DFT results

| crystal | symmetry | case | method | remark | result | lab value |
|---|---|---|---|---|---|---|
| delta-Ga₃Ni₅ | - | uniaxial strain ∥ [001]: +1% | r²SCAN | - | average volume per atom 11.5 Å³/atom | unstrained Ga3Ni5 (Cmmm): volume 11.92 Å³/atom (diffraction) |
| selenospinel Rh₂CuSe₄ | - | (110)-plane biaxial strain: +1% | GGA-PBE | doubtful: the average over energy may be far from the value at the Fermi level itself, and can even change the other way | mean density of states in a window of roughly ±0.4 eV centred on EF 0.444 states/eV per atom | - |
| Zn₂PCl | P3m1, trigonal | - | PBE+D3(BJ) | - | average volume per atom 22.0 Å³/atom | - |
| rock-salt caesium bromide | Fm3̄m, cubic | -4.5% equibiaxial strain in (001), other strain components zero | r²SCAN | - | calculated direct gap Eg,dir 5.075 eV | unstrained CsBr (CsCl type, Pm-3m): band gap 7.3 eV (mostly low-temperature values) |
| Zn₆CdMgO₈ | Cm, monoclinic | - | GGA-PBEsol | - | me* 0.15 m_0 | - |
| NiCrO₂ | P3m1, trigonal | - | GGA-PBE | doubtful | mean density of states in a window of roughly ±0.4 eV centred on EF 0.668 states/eV per atom; spin polarization near EF -40.86 % | - |
| Bi₃SbTe₆ | R3̄m, rhombohedral | - | MACE-MPA-0+D3(BJ) (machine-learned potential) | - | min. optical phonon freq. at Γ (imag. as negative) 41.42 cm-1 | - |
| NaBiZr2O6 | P4/mmm | on the lattice of NaBiTi2O6 | HSE | - | calculated direct gap Eg,dir 4.153 eV | - |
| FeO (iron monoxide) | I4̄m2, tetragonal | 3 GPa | DFT-LDA | - | magnetization M 0.00 μB per atom | - |
| Ga₅CoTb | P4/mmm, tetragonal | (100)-plane biaxial strain: +2.4% | GGA-PBE | - | average volume per atom 18.1 Å³/atom | - |
| ZrSiC₂ | P6₃mc, hexagonal | - | DFT-LDA | - | me* 0.46 m_0 | - |
| YTaO₄ (yttrium orthotantalate) | I4̄m2, tetragonal | (001)-plane biaxial strain: +2.4% | r²SCAN | - | energy difference ΔE with respect to the unstrained lattice 14.79 meV per atom; average in-plane stress (tensile positive) 6.747 GPa | - |
| fluorite thorium oxide | - | +2% equibiaxial strain in (001), other strain components zero | r²SCANh+SOC | - | calculated band gap 5.70 eV | unstrained ThO2 (Fm-3m): band gap 5.75 eV |
| Ni8GeSi7 | Cm | -0.8% biaxial strain in the (001) plane | PET-OMAD-S (machine-learned potential) | - | energy difference ΔE with respect to the unstrained lattice 0.975 meV per atom; average in-plane stress (tensile positive) -1.653 GPa | - |
| InGaSe2 | R3m | +4.5% uniaxial strain along [1-100] | rev-vdW-DF2 | - | energy difference ΔE with respect to the unstrained lattice 9.916 meV per atom; uniaxial stress (tension positive) 2.594 GPa | - |
| Pd₄BC | I422, tetragonal | - | DFT-LDA | - | mean density of states in a window of roughly ±0.2 eV centred on EF 0.410 states/eV per atom | - |